DFT results

| crystal | symmetry | system | functional | remark | result | observed |
|---|---|---|---|---|---|---|
| Tl6SeI4 | No. 128 | - | HSE | - | lattice constant a 9.470 Å; lattice constant c 10.021 Å | a = 9.18, c = 9.68 Å |
| B2 ZrRu | No. 221 | - | r²SCAN0 | - | lattice constant a 3.251 Å | a = 3.25 Å (CsCl type) |
| hexagonal Ni2P | - | - | vdW-DF3-opt2 | - | lattice constant a 5.852 Å; lattice constant c 3.351 Å | a = 5.864, c = 3.385 Å (Fe2P type, 915 degrees noted beside entry) |
| phenacite (Be2SiO4) | - | - | r²SCAN0 | of the electrons alone, at long wavelengths | optical index n 1.62; refractive index anisotropy (Δn) 0.0145 | refractive index 1.654 (phenacite, at 589 nm, single listed index), size of the birefringence 0.016 (phenakite, single crystal, at 589 nm) |
| galenobismutite (PbBi2S4) | - | - | OFR2 | - | mean atomic volume 24.6 Å3/atom | volume 24.86 Å³/atom (diffraction) |
| Ni3TeO6 | No. 146 | on the r2SCAN+U structure | G0W0 from HSE06 with spin-orbit coupling | - | calculated band gap E_g 4.00 eV | band gap 2.6 eV (single crystal, optical transmittance) |
| 3R-ZrCl2 | - | - | r²SCAN-L | - | ΔH_f -1.89 eV atom⁻¹ | ZrCl2 (phase not stated): formation enthalpy -502 kJ/mol (298.15 K) |
| LiGaSe2 | No. 33 | - | GGA-PBEsol | - | ΔH_f -0.88 eV atom⁻¹ | - |
| YbFe2O4 | No. 166 | - | r²SCAN+D3 | - | ΔH_f -2.26 eV atom⁻¹ | - |
| KF | No. 225 | - | PBE0 | - | lattice constant a 5.365 Å | a = 5.33 Å |
| rock-salt SnTe | No. 225 | - | r²SCAN+D3 | negative for an imaginary frequency, so the structure is unstable in this method | frequency of the q = 0 transverse optical mode -34.0 cm-1 | zone-centre TO phonon 3.2 meV, or 25.8 cm⁻¹ (rock salt, 4 K) |
| Mn2Al3Si3O11(OH)3 | No. 11 | - | r²SCAN+D3 | D3 may have made this false | ΔH_f -2.65 eV atom⁻¹ | - |